DFT results

Calculations on the (11-20) surface plane of CaZn2P2 in P-3m1 (4.0 Å thick film) with PBEsol yield an electron affinity of 2.95 eV.

Calculations on CrSBr in Pmmn with PET-OMat-S (machine-learned potential) (remark: doubtful: it includes the strain energy of another functional's geometry) yield a formation energy of -0.83 eV/atom.

With HSE06@PBE, we obtain for ordered Al0.75In1.25O3 in P1 a computed band gap of 3.21 eV.

With r2SCAN, we obtain for the (0 0 1) surface plane of SnS2 in Fd-3m (5.2 Å thick film) an ionization energy of 6.16 eV. As measured, SnS2 (2H polytype, hexagonal layered, P-3m1) has an ionisation energy of 6.44 eV (single crystal, (001) face, 300 K, XPS valence band and secondary electron cut-off).